DFT results

A sheet of TiTe2 was studied in HSEsol, where its electron affinity equals 4.99 eV.
tetragonal LaCuOS (lanthanum copper oxysulfide) (P4/nmm) was studied in PBE, where its lowest optical phonon at the zone centre (negative if imaginary) equals 61.06 cm⁻¹, its mean electronic relative permittivity equals 7.366 and its long-wavelength refractive index (mean over directions) equals 2.714.
tetragonal ordered Cd0.5Hg0.5Se (P-4m2) (under biaxial strain of -1.5% in the (001) plane) was studied in PBE, where its strain normal to the (001) plane equals 2.105 %.
Within LDA, B4P2AsSb (Cm) is found to have a calculated smallest direct gap of 1.053 eV.
hexagonal Al6Ni4HfBa (P6/mmm) ([1-100] axis strained uniaxially by -2%) was studied in PBEsol, where its mean transverse strain equals 0.616 %.
Within PBE, HfTaSSe3 (P3m1) (on the lattice of HfVSSe3) is found to have a density of states within about 0.4 eV of the Fermi level of 0.333 states/eV per atom.
monoclinic K2P4S7 (C2/c) was studied in MS2 (remark: doubtful), where its hole mass (harmonic mean over directions) equals 2.673 m_e.
Within PBE, Z-phase CrNbN (under biaxial strain of -1.5% in the (001) plane) is found to have a lowest optical phonon at the zone centre (negative if imaginary) of 138.7 cm⁻¹.
hexagonal ReMo3S8 (P-6m2) was studied in PBEsol+D3(BJ)-ATM, where its density of states within about 0.4 eV of the Fermi level equals 0.243 states/eV per atom and its largest spin moment on one atom equals 0.000 μB.
Au4N3Br2Cl (C2) (+1.5% uniaxial strain along [100]) was studied in r²SCAN (remark: doubtful), where its density of states within about 0.2 eV of the Fermi level equals 0.188 states/eV per atom.
D022 niobium trialuminide was studied in rSCAN, where its density of states within about 0.2 eV of the Fermi level equals 0.114 states/eV per atom.
Within SCAN, trigonal PtSn2Hf2S10 (P3m1) is found to have a calculated smallest direct gap of 1.655 eV.
Within r²SCAN, tetragonal ReNiCa2O6 (I4/m) is found to have a largest spin moment on one atom of 1.690 μB.
Within LDA, rhombohedral MoSTe (R3m) (under biaxial strain of +1.5% in the (0001) plane) is found to have a lowest optical phonon at the zone centre (negative if imaginary) of 164.1 cm⁻¹.
trigonal Mn3HgTe4 (P-3m1) was studied in r2SCAN+rVV10 (remark: doubtful: it includes the strain energy of another functional's geometry), where its energy of formation equals -0.31 eV per atom.
β-copper monochloride was studied in PET-OMat-S (machine-learned potential), where its lowest optical phonon at the zone centre (negative if imaginary) equals 33.83 cm⁻¹.
Within PET-OMat-S (machine-learned potential), rutile chromium(IV) oxide (P4_2/mnm) (under biaxial strain of -0.8% in the (110) plane) is found to have a volume of 9.9 Å³ per atom. Experiment gives unstrained CrO2 (P42/mnm) a volume of 9.50 Å³/atom (diffraction).
Within PET-OMAD-S (machine-learned potential), Y6ScGaN8 (R-3m) (remark: without LO-TO splitting) is found to have a top optical phonon of 588 cm⁻¹.
WO2 (P42/mnm) (on the lattice of SnO2) was studied in PBEsol, where its lowest optical phonon at the zone centre (negative if imaginary) equals -360.9 cm⁻¹.
Within MACE-MPA-0 (machine-learned potential), C54 TiSi2 (Fddd) (+1% biaxial strain in the (001) plane) is found to have a volume of 14.2 Å³ per atom. When unstrained TiSi2 (Fddd) is measured, the volume is 14.14 Å³/atom (diffraction).
Within SevenNet-0 (machine-learned potential), NiGa2Se4 (I-42m) (+1% biaxial strain in the (001) plane, other dimensions held) is found to have an energy relative to the unstrained cell of 1.157 meV/atom and a mean in-plane stress, positive in tension of 0.758 GPa.
hexagonal CsMnI3 (cesium manganese triiodide) (P6_3/mmc) (under biaxial strain of -2.4% in the (0001) plane) was studied in PBE, where its net moment equals 0.00 μB per atom.
monoclinic ordered Hf0.5Ti0.5Si (P2_1/m) ([010] axis strained uniaxially by +1%) was studied in LDA, where its longest distance from Hf to its first shell of neighbours equals 2.788 Å and its mean transverse strain equals -0.288 %.
Within PBEsol, rhombohedral HfSiC2 (R3m) (remark: doubtful) is found to have a static permittivity of 17.2.